Computed values

- alpha-tin monoselenide [Pnma], two-dimensional crystal, thickness 1 layer: rev-vdW-DF2 CBM depth below vacuum 3.6 eV [experiment: SnSe (orthorhombic (GeS-type, Pnma)): electron affinity = 4.03 eV ((100) face, photoemission plus optical absorption)]
- cubic Sc₃InN₄ [Pm-3m]: r²SCAN atomic volume 12 Å³/atom
- orthorhombic TiPdSi₂(010) slab [Pmn2₁], 17.2 Å thick: PBE+rVV10L (remark: doubtful: it includes the strain energy of another functional's geometry) surface formation energy 1.0 J/m²
- monoclinic RuCoNi₂Si₈ [P2/m], copper substituting for nickel (Cu(Ni)) (site 2 of 2), 1/4 substitution: PBE lattice parameter along the a axis 6.767 Å, length of lattice vector b 3.866 Å, cell parameter along the c axis 6.747 Å, average bond length at the dopant site (8 nearest neighbors) 2.426 Å, change in average atomic volume 1.366 %
- cubic Rh₂Bi [Fm-3m], germanium substituting for bismuth (Ge(Bi)), 1/8 substitution: r²SCAN lattice parameter along the a axis 6.112 Å, average bond length at the dopant site (8 nearest neighbors) 2.505 Å, change in average atomic volume -2.577 %
- wurtzite mercuric selenide(11-20) slab, 8.7 Å thick: PET-MAD-S 1.6 (machine-learned potential) surface formation energy 0.2 J/m²
- rutile-type tungsten dioxide: HSE06 calculated bandgap energy 0.0 eV
- Bi2Pd [I4/mmm], sheet, 1 layer: LDA density of states within about 0.2 eV of the Fermi energy 0.412 states/eV per atom
- monoclinic NbSSe [Pm], bismuth substituting for niobium (Bi(Nb)) (next to 2 S and 4 Se), 8.33% Bi-doped: vdW-DF-cx density of states within about 0.4 eV of the Fermi energy 0.553 states/eV per atom
- W3MoS4Se4 [Pm], neutral Se-on-W antisite (site 1 of 3), 24-atom cell: PBE+D3(BJ) mean outward relaxation of the nearest neighbours around the defect 0.074 Å, displacement d_max of the most displaced host atom 0.147 Å
- theta-Al2O3 [C2/m], (100) surface, 5.8 Å film: PBEsol average nearest-neighbor distance 1.796 Å, distance between the top and bottom atomic planes of the slab 3.925 Å, smallest interatomic separation 1.778 Å
- rhombohedral copper chromium disulfide(11-20) slab [R3m], 6.9 Å thick: HSEsol calculated bandgap energy 0.8 eV [experiment: CuCrS2 (R3m): band gap = 0.83 eV (nanostructure, UV-vis-NIR absorption)]